Calculated properties

| Compound | Symmetry | Theory | Result | measured |
|---|---|---|---|---|
| NaAlSi$_3$As$_2$ | R3m | HSE06 | calculated lowest direct bandgap 0.77 eV | - |
| Ba$_2$SrAu$_2$Al$_2$O$_5$ | I4/mmm | r2SCAN | calculated lowest direct bandgap 1.53 eV | - |
| WMoSe$_4$ | P-6m2 | HSE06 | calculated lowest direct bandgap 1.69 eV | WMoSe4 (alloy, P63/mmc): smallest direct gap = 1.56 eV (optical absorption at room temperature) |
| KNa$_5$AlAs$_3$ | P2$_1$/c | HSE06 | calculated lowest direct bandgap 1.11 eV | - |
| Th$_3$As$_4$ | I-43d | HSE06 | calculated lowest direct bandgap 0.78 eV; density ρ 9.52 g/cm3; energy above the lowest-energy combination of other phases -113 meV per atom | band gap = 0.43 eV (experimental value quoted from the Gmelin handbook) |
| KCaVO$_4$ | Pna2$_1$ | HSE06 | calculated lowest direct bandgap 5.61 eV; density ρ 2.39 g/cm3; energy above the lowest-energy combination of other phases 32 meV per atom | - |
| MgZnSe$_2$ | Pmn2$_1$ | HSE06 | calculated lowest direct bandgap 2.98 eV | - |
| Ba$_3$SnTe$_4$Br$_2$ | Cmc2$_1$ | HSE06 | calculated lowest direct bandgap 1.99 eV; calculated band gap including spin-orbit coupling 1.68 eV | - |